Computed values

[PET-OMat-S (machine-learned potential)] Sn2Au3Ni3 (Pm), +0.8% biaxial strain in the (001) plane: strain energy = 0.857 meV atom⁻¹, direction-averaged in-plane stress σ_ip (positive for tension) = 1.045 GPa
[GGA-PBEsol] SrLiP (P63/mmc): G_H = 39.28 GPa, E_VRH = 92.54 GPa, elastic modulus C11 = 109.8 GPa, elastic modulus C12 = 21.07 GPa, elastic modulus C13 = 25.49 GPa
[HSE06 hybrid DFT] RuNb3C2N2 (P3m1): formation enthalpy = -0.41 eV/atom
[PET-OMAD-S (machine-learned potential)] Ga3Pd4Hf (R-3m): frequency of the lowest Γ-point optical mode (negative values denote imaginary frequencies) = 58.60 1/cm
[r2SCAN meta-GGA] SnAuCuAg (Pmmm): calculated electronic band gap = 0.00 eV
[WC] Ni3Ta (Pmmn), -1% biaxial strain in the (001) plane: calculated electronic band gap = 0.00 eV
[BLYP] ordered Zr2In0.5Ga0.5 (C2/m) (remark: doubtful: it includes the strain energy of another functional's geometry): formation enthalpy = -0.21 eV/atom
[GGA-PBEsol] Ce2O2Te (I4/mmm): density of states within about 0.2 eV of the Fermi energy = 2.516 states/eV per atom, spin polarisation in the vicinity of the Fermi level = 99.12 %
[GGA-PBEsol] 6H-ZnS (P63mc): static dielectric constant κ = 9.0 [experiment: ZnS (F-43m): static permittivity = 8.37 (300 K)]
[SevenNet-0 (machine-learned potential)] ordered Ba0.5Sr0.5Si2 (P2/m): bulk modulus K = 50 GPa
[r2SCAN meta-GGA] Cu2USi2 (P4/nmm), +1% biaxial strain in the (100) plane: calculated electronic band gap = 0.00 eV [experiment: unstrained Cu2USi2 (I4/mmm): band gap = 0 eV (a metal, no gap)]
[HSE06 hybrid DFT] MgCd3O4 (Pmmm), +3% biaxial strain in the (001) plane, other dimensions held: mean nearest-neighbour distance = 2.302 Å, minimum distance from Cd to its nearest neighbors = 2.317 Å, maximum first-shell Cd–neighbour separation r_max = 2.453 Å
[GGA-PBEsol] Cu2CoS3 (Pmmn): density of states within about 0.4 eV of the Fermi energy = 0.666 states/eV per atom
[GGA-PBEsol] Ru2Fe (P2_1/m): calculated density = 11.44 g cm⁻³, mean nearest-neighbour distance = 2.576 Å, lattice parameter a = 3.635 Å, lattice parameter b = 3.705 Å, c = 5.848 Å, cell angle beta (conventional cell) = 108.1 deg
[PET-OMAD-S+D3(BJ) (machine-learned potential)] GaAlP2 (C2/m): G_H = 39.11 GPa, E_VRH = 100.6 GPa, Poisson's ratio (Voigt–Reuss–Hill average) = 0.286, calculated Vickers hardness (empirical relation) = 5.906 GPa, longitudinal sound velocity v_l (polycrystalline) = 6.279 km s⁻¹, polycrystalline shear wave velocity = 3.439 km s⁻¹
[rVV10] C6H6BrN (P21/m) (remark: doubtful): directionally averaged hole effective mass (harmonic mean) = 4.573 m_0